At the r2SCAN level, Tb₄Pb₂C (space group I4/mmm) shows an enthalpy of formation of -0.7 eV atom⁻¹.
At the r2SCAN+rVV10 level, Y₇SbS₅ (space group Cmcm) shows an enthalpy of formation of -2.0 eV atom⁻¹.
According to r2SCAN, Hf₂ZrN (space group R-3m) has an enthalpy of formation of -1.0 eV atom⁻¹.
According to r2SCAN, PrCoC₂ (space group Cc) has an enthalpy of formation of -0.3 eV atom⁻¹.
According to r2SCAN, Nb4ZnGaC2 (space group P-6m2) has an enthalpy of formation of -0.5 eV atom⁻¹.
At the r2SCAN level, Ti₃₆Ni (space group P-3m1) (no spin) shows an enthalpy of formation of 0.1 eV atom⁻¹.
According to r2SCANh, Mg₈Cd₃ZnS₁₂ (space group P1) has an enthalpy of formation of -1.4 eV atom⁻¹.
At the r2SCAN+U level, SrMg₄Fe₃P₁₆O₄₈ (space group P-1) shows an enthalpy of formation of -2.5 eV atom⁻¹.
At the r2SCAN level, TiTaC (space group C2/m) shows an enthalpy of formation of -0.7 eV atom⁻¹.
According to r2SCAN, Ni₃RhSi₈ (space group Pm-3m) has an enthalpy of formation of -0.4 eV atom⁻¹.
According to r2SCAN, HfZr₃C₂ (space group R-3m) has an enthalpy of formation of -0.7 eV atom⁻¹.
In experiments on Bi4GeTe7 (P-3m1), the formation enthalpy is -191 kJ/mol (quantitative DTA). At the r2SCAN+D4 level, Bi₄GeTe₇ (space group P-3m1) shows an enthalpy of formation of -0.2 eV atom⁻¹.
According to r2SCAN+U+rVV10, Mn₃In₂Cl₈ (space group C2/m) has an enthalpy of formation of -1.4 eV atom⁻¹.
At the r2SCANh level, Ag₈Cd₃Zn₁₂BeGa₈S₃₂ (space group P1) shows an enthalpy of formation of -0.8 eV atom⁻¹.
At the r2SCAN level, RuSb₃ (space group Im-3) shows an enthalpy of formation of -0.1 eV atom⁻¹.
At the r2SCAN level, NiAs-type ScTe (space group P63/mmc) shows an enthalpy of formation of -1.3 eV atom⁻¹.
According to r2SCAN, RbNdW₂O₈ (space group C2/c) has an enthalpy of formation of -2.8 eV atom⁻¹.
According to HSE06+D3, RbBiZnTe₃ (space group Cmcm) has an enthalpy of formation of -0.6 eV atom⁻¹.
At the r2SCAN level, AcCuIn₄ (space group Cmcm) shows an enthalpy of formation of -0.4 eV atom⁻¹.
At the r2SCAN level, AcNiSn (space group P21/c) shows an enthalpy of formation of -0.6 eV atom⁻¹.
At the r2SCAN+rVV10 level, ScSbTe₃ (space group Pnma) shows an enthalpy of formation of -0.8 eV atom⁻¹.
At the r2SCAN level, CaPd₂Ge₂ (space group I4/mmm) shows an enthalpy of formation of -0.7 eV atom⁻¹.
At the r2SCAN level, Ta₂Fe₃Ge (space group P6₃/mmc) shows an enthalpy of formation of -0.2 eV atom⁻¹.
At the B3LYP level, Ba7PdTa16O48 (space group C2) (no spin) shows an enthalpy of formation of -3.2 eV atom⁻¹.
According to r2SCAN, BaSr₂Au₈Sn₃ (space group C2/m) has an enthalpy of formation of -0.6 eV atom⁻¹.
As measured, Co (β, fcc, Fm-3m) has a formation enthalpy of 0.11 kcal/mol (298 K, relative to hexagonal α-Co). At the r2SCAN+rVV10 level, alpha-cobalt (space group P6₃/mmc) (no spin) shows an enthalpy of formation of 0.5 eV atom⁻¹.
According to r2SCAN, Sr₃InP₃ (space group Pnma) has an enthalpy of formation of -1.2 eV atom⁻¹.
At the optB86b-vdW level, GaPSe₄ (space group P-42c) shows an enthalpy of formation of -0.2 eV atom⁻¹.
At the r2SCAN level, Pd₃AuGa₄ (space group R3) shows an enthalpy of formation of -0.5 eV atom⁻¹.
At the r2SCAN+rVV10 level, CsTmCdSe3 (space group Cmcm) shows an enthalpy of formation of -1.6 eV atom⁻¹.
According to r2SCAN, Ag2HgGeTe4 (space group I-4) has an enthalpy of formation of -0.1 eV atom⁻¹.
According to r2SCAN+rVV10, Mg₂CdSe₃ (space group Cmc2₁) has an enthalpy of formation of -1.2 eV atom⁻¹.